At the PET-OMAD-S (machine-learned potential) level, Ag2CuSn [P21/m] shows a min. optical phonon freq. at Γ (imag. as negative) of 68.02 cm⁻¹.
According to DFT-PBE, Zn substituting for Al in CuAl₂ [#164] (1 in 18) (remark: doubtful: it includes the strain energy of another functional's geometry) has an energy of substitution of 0.23 eV.
Measurements on GeSe (Pnma) find a band gap of 1.26 eV (nanostructure, 4 layers, diffuse reflectance). According to DFT (LDA), an isolated sheet of alpha-GeSe [#62] (3 layers) has a computed band gap Eg of 0.87 eV.
When Mg0.25Zn0.75O (alloy, wurtzite, P63mc) is measured, the band gap is 3.8 eV (film, 300 K, optical absorption). According to PBEsol+D3, Cu substituting for Mg (site 2 of 2) in Zn₃MgO₄ [#8] (1 in 4) has a computed maximum gap around the Fermi energy of 0.493 eV and a computed energy separation between the highest filled and lowest empty states of 0.000 eV.
According to DFT-PBEsol, the (001) surface of α-ZrSi [Pnma] (10.6 Å film) has an E_vac − EF of 3.92 eV.
At the DFT-PBEsol level, an isolated sheet of PbSnSSe shows a mean nearest-neighbour (NN) spacing of 2.663 Å, a height difference Δz between the highest and lowest atoms of 2.889 Å, a unit-cell edge length a of 5.967 Å, a unit cell dimension b of 5.970 Å, a mean Sn–neighbor distance (3 nearest neighbors) of 2.742 Å and a mean Pb–neighbor distance (3 nearest neighbors) of 2.863 Å.
According to SCAN, the (10-10) surface of Al6SbAs5 [P31m] (18.3 Å film) (remark: doubtful: it includes the strain energy of another functional's geometry) has an E_surf of 0.78 J m-2.
At the DFT-r2SCAN level, a WAs₂(100) slab [#12] (8.0 Å film) shows an E_vac − EF of 4.73 eV.
At the DFT-PBE level, a CdMg₂O₃(010) slab [#71] (9.0 Å film) shows an E_surf of 0.61 J m-2.
According to DFT-PBE, Al₄P₂AsSb [#25] has an effective mass of electrons of 0.28 mₑ.
According to revTPSS, an isolated sheet of Bi₂Sb₂S₃Te₃ (remark: doubtful) has a VBM depth below vacuum of 6.11 eV.
According to DFT-PBEsol, ScInO3 [R3c] has a K0 of 175 GPa.